orthorhombic PbGe11 (C222) / SevenNet-0 (machine-learned potential) (remark: without LO-TO splitting) / ω_max(Γ): 203 1/cm
monoclinic Pb7SnS6Se2 (P2/m) / PBEsol / heat of formation: -0.5 eV atom⁻¹
cubic Ba2UCuS6 (Fm-3m) / MGGAC / mean density of states in a window of roughly ±0.2 eV centred on E_F: 0.795 states/eV per atom
rhombohedral Ge6Si3C (R3m) / rMS-RPBEl (remark: doubtful: it includes the strain energy of another functional's geometry) / heat of formation: 0.3 eV atom⁻¹
Zr3Sn3Ta2N2 (Fmmm) / HSE06 / calculated E_gap: 0.0 eV
tetragonal RbKH2I4 (I422), +1.5% uniaxial strain along [100] / HSE06 / calculated direct band gap: 4.672 eV / ΔE vs. the undeformed cell: 0.256 meV/atom / σ_uniaxial (tensile > 0): 0.156 GPa
Sc3RhGaAl2SnGe (Ima2) / vdW-DF2 / mean density of states in a window of roughly ±0.4 eV centred on E_F: 0.382 states/eV per atom
hexagonal TiPdNiAl (P-6m2) / TM / average volume per atom: 14 Å³ per atom
triclinic Ca2VCrF10 (P-1), at 6 GPa / r2SCAN / magnetization M: 0.4 μ_B/atom
rhombohedral Pd3Si4 (R-3m) / r2SCAN / heat of formation: -0.3 eV atom⁻¹
orthorhombic dimanganese boride (Fddd) / MACE-MPA-0 (machine-learned potential) / average volume per atom: 9 Å³ per atom [measured: Mn2B (I4/mcm): volume 9.29 Å³/atom (diffraction)]
C3H7NO2 (P-1), at 2 GPa / HSE06+D3 (remark: doubtful: two programs disagree under rVV10) / hole eff. mass (directional harmonic avg.): 3.736 m_0
CsCl-type caesium bromide (Pm-3m) / LDA / average volume per atom: 35 Å³ per atom
CuAg7 (Fm-3m) / PBEsol / bulk elastic modulus: 122 GPa
tetragonal YbNi2Ge2 (I4/mmm) / WC / mean density of states in a window of roughly ±0.2 eV centred on E_F: 1.515 states/eV per atom
cubic perovskite rubidium lead trichloride (Pm-3m) / MACE-MPA-0 (machine-learned potential) / average volume per atom: 37 Å³ per atom
orthorhombic CuInSnSe4 (Imma) / MACE-MPA-0 (machine-learned potential) / Voigt–Reuss–Hill shear modulus: 20.55 GPa / isotropic Young's modulus in the Voigt–Reuss–Hill (VRH) scheme: 54.55 GPa / Poisson's ratio ν_H in the Hill approximation: 0.327 / isotropic aggregate V_P: 3.694 km/s / transverse wave speed c_T in a polycrystalline solid: 1.872 km/s / elastic-constant Debye temperature T_D: 214.3 K
Ti2MnPt2CuAl2 (P-4m2) / r2SCAN / average volume per atom: 14 Å³ per atom
trigonal HgMnSeTe (P3m1), on the lattice of HgZnSeTe / LDA / mean density of states in a window of roughly ±0.2 eV centred on E_F: 0.373 states/eV per atom / spin polarisation in the vicinity of the Fermi level: -67.66 % / largest local magnetic moment (spin contribution): 4.230 μ_B
monoclinic MgZn2Te3 (Cc) / HSE06 / heat of formation: -0.7 eV atom⁻¹
trigonal Ag2InGaO4 (P312) / WC / average volume per atom: 13 Å³ per atom
monoclinic TiPtO4 (C2/m) / r2SCAN+D3(BJ) / average volume per atom: 12 Å³ per atom
hexagonal HfTiGe (P-62m) / PBEsol / mean density of states in a window of roughly ±0.2 eV centred on E_F: 0.514 states/eV per atom
TaMoS2Se2, 2D sheet, +4% uniaxial strain along a shortest lattice vector / r2SCAN / in-plane lateral strain: -1.143 %
cubic Ti4Co3IrBi4 (P-43m) / HSE06 / calculated E_gap: 0.9 eV
tetragonal TiPt2Al5 (I4/mmm) / EAM (force field) (remark: doubtful: it relaxed to a cell whose proportions differ from the given one's by over 8%) / frequency of the lowest Γ-point optical mode (negative values denote imaginary frequencies): 84.42 1/cm
monoclinic Pt10CoNi (P2/m) / r2SCAN (remark: not the ground state; doubtful) / magnetization M: 0.4 μ_B/atom
ZrScTi2Ni8In4 (I4/mmm) / mBEEF / calculated E_gap: 0.0 eV
rhombohedral silver thioaluminate (R3m) / HSEsol / onset of the high-absorption region (α ≥ 10/μm): 3.617 eV / spectral reflectance at 589 nm: 21.13 % / real refractive index (589 nm): 2.702 / optical constant k at λ = 589 nm: 0.000 / real refractive index (193 nm): 2.888 / optical constant k at λ = 193 nm: 1.306 [measured: AgAlS2 (chalcopyrite, I-42d): refractive index 2.3]
rhombohedral RuCoNi2Si8 (R-3m), at 6 GPa / LDA / mean density of states in a window of roughly ±0.4 eV centred on E_F: 0.259 states/eV per atom
monoclinic C16H10HgN4S4 (C2), -0.8% biaxial strain in the (001) plane / r2SCAN+D3(BJ) (remark: doubtful) / m_e*: 0.69 m_0
rhombohedral Ag2TeBr6 (R-3) / RS-DDH / calculated direct band gap: 2.989 eV